First-principles data

PET-OMat-S (machine-learned potential) predicts that SiC [P63/mmc] has a relative energy vs. the P3m1 polymorph of 786.2 meV per atom.

SevenNet-0 (machine-learned potential) predicts that Ni4GeSi3 [Pm] has a formation energy of -0.45 eV/atom.

PET-OMat-S (machine-learned potential) gives Ti3Sr2BaO9 [P4/mmm, No. 123] ((001) biaxial strain, ε = -0.8%) a strain energy per atom of 1.715 meV per atom and a mean in-plane normal stress in the tension-positive convention of -2.784 GPa.

DFT-r2SCAN gives MgSr2Ge2O7 [P-421m, No. 113] (+1% uniaxial deformation along [001]) a strain energy per atom of 0.418 meV per atom and a uniaxial stress (tension positive) of 1.114 GPa.

DFT-PBE gives SnZrS2Se2 [Cm, No. 8] ((100) biaxial strain, ε = -2.4%) a mean density of states in a window of roughly ±0.2 eV centred on EF of 0.133 states/eV per atom.

DFT-PBE gives MnFe2Pt2Pd7 [Pmm2] a mass density of 12.13 g/cc, a nearest-neighbor distance averaged over all atoms of 2.738 Å, a lattice parameter a of 3.897 Å, a cell length b of 3.908 Å, a lattice parameter c of 11.70 Å and a mean Pd-site bond distance (CN = 12) of 2.756 Å.

DFT-PBE gives VMn2Si12 [C2/c] a magnetic moment per atom of 0.06 Bohr magnetons per atom.

DFT-PBE gives Mn3Co2Ni [P4/mmm] a mean density of states in a window of roughly ±0.2 eV centred on EF of 0.781 states/eV per atom, a spin polarisation in the vicinity of the Fermi level of 60.65 % and a highest spin moment of any atom of 3.276 μB.

RPBE gives AlGa3O6 [R3, No. 146] (+0.75% uniaxial deformation along [0001]) a computed minimum direct band gap of 3.661 eV. In experiments on Al0.5Ga1.5O3 (alloy, monoclinic beta, C2/m), the band gap is 5.15 eV (film, XPS energy loss onset).

DFT-PBE predicts that B2 LaMg (ε_biax = -3% in the (001) plane, all other strains zero) (remark: without LO-TO splitting) has a highest-frequency Γ mode without LO–TO splitting of 211 1/cm.

DFT-PBEsol predicts that AlTlPAs [Pmn21, No. 31] (remark: without LO-TO splitting) has a highest-frequency Γ mode without LO–TO splitting of 408 1/cm.

DFT-r2SCAN predicts that NiPdGeSi [Pm, No. 6] has a lattice parameter a of 5.475 Å, a cell length b of 3.433 Å, a lattice parameter c of 11.96 Å, a mass density of 7.853 g/cc, a nearest-neighbor distance averaged over all atoms of 2.364 Å and a conventional unit cell angle β of 90.05 °.